Simulation summary

1. Ni2MnMgC (space group P4/mmm, tetragonal): PET-OMat-S (machine-learned potential) (remark: not the ground state; without LO-TO splitting) top zone-centre optical mode 628 cm^-1
2. CoVGe (space group P6_3/mmc, hexagonal): HSE (remark: without LO-TO splitting) top zone-centre optical mode 307 cm^-1
3. Hf4PbGeAs6 (space group I-42m): PET-OMat-S (machine-learned potential) cell volume per atom 20.1 Å3/atom
4. In2CuAuTe4 (space group I-4, tetragonal): HSE calculated direct band gap 0.581 eV, directionally averaged hole effective mass (harmonic mean) 0.127 m₀
5. Ca4BiS2Br (space group I4/mmm): BEEF-vdW elastic stiffness constant C33 76.66 GPa, elastic stiffness constant C44 21.07 GPa, Γ-point frequency of the computational cell's topmost phonon branch 226.7 cm^-1, νH 0.225, longitudinal sound velocity vl (polycrystalline) 4.429 km s⁻¹, polycrystalline transverse sound velocity 2.638 km s⁻¹
6. Ga2Au2Se3Te (space group R3m, rhombohedral): LDA+SOC formation energy from the elements -0.03 eV atom⁻¹
7. RuK2O2Cl4 (space group I4/mmm, tetragonal): r2SCAN+D3(BJ) calculated band gap Eg 1.79 eV
8. Hf4CN (space group Cmmm): GGA-PBEsol B0 197 GPa
9. RuCr3Ta4N4 (space group I4mm, tetragonal): PBEsol+DMFT largest persistent d-electron local moment in the paramagnet 0.304 Bohr magnetons, largest instantaneous d-electron local moment 1.942 Bohr magnetons, mass enhancement m*/m 1.244
10. caesium lead bromide (space group I4/mcm, tetragonal): HISS calculated band gap Eg 2.68 eV
11. AlGaPN (space group Pmm2, orthorhombic): LDA B0 132 GPa
12. scheelite-type strontium molybdate(VI): GW (G0W0@r2SCAN) calculated band gap Eg 6.05 eV
13. TlO3Cl (space group R3m, rhombohedral): AFQMC energy of cohesion 2.644 eV atom⁻¹
14. NiTiGe (space group Pnma, orthorhombic), +2% uniaxial strain along [010]: GGA-PBEsol cell volume per atom 13.6 Å3/atom
15. YPd6Si (space group P4/mmm): AM05 DOS near EF (about ±0.2 eV) 0.408 states/eV per atom
16. aluminium trichloride (space group R-3, rhombohedral), at 6 GPa: CHGNet 0.3.0+D3(BJ) (machine-learned potential) cell volume per atom 18.6 Å3/atom; vs experimental value: AlCl3 (C2/m) at ambient pressure: volume = 22.09 Å³/atom (diffraction)
17. NiRhHg4 (space group I4/mmm, tetragonal): PET-OMat-S (machine-learned potential) formation energy from the elements 0.05 eV atom⁻¹
18. AlFeCr2 (space group Pmmm, orthorhombic), +2.4% biaxial strain in the (001) plane, other dimensions held: PET-OMat-S (machine-learned potential) energy difference ΔE with respect to the unstrained lattice 12.57 meV per atom, avg. in-plane stress (+ = tension) 6.934 GPa
19. CoNbSi (space group F-43m, cubic): LDA (remark: without LO-TO splitting) top zone-centre optical mode 345 cm^-1
20. NaHS (space group I4/m), +2.4% biaxial strain in the (001) plane: r²SCAN static dielectric constant 9.2
21. YZnAsS (space group R-3m), on the lattice of YZnPS: HLE17 calculated direct band gap 1.527 eV
22. Sn2Pb3S3Se2 (space group R3m, rhombohedral), at 1 GPa: SevenNet-0 (machine-learned potential) lowest optical phonon frequency at Γ (imaginary shown as negative) -30.37 cm^-1
23. gamma-TeO2 (space group P212121), -1.2% uniaxial strain along [100]: HSE calculated direct band gap 4.464 eV; vs experimental value: unstrained TeO2 (alpha-TeO2 (paratellurite), P41212): smallest direct gap = 3.79 eV (powder, diffuse reflectance spectroscopy)
24. In2CuAsTe2 (space group I-4m2, tetragonal): HSE calculated band gap Eg 0.61 eV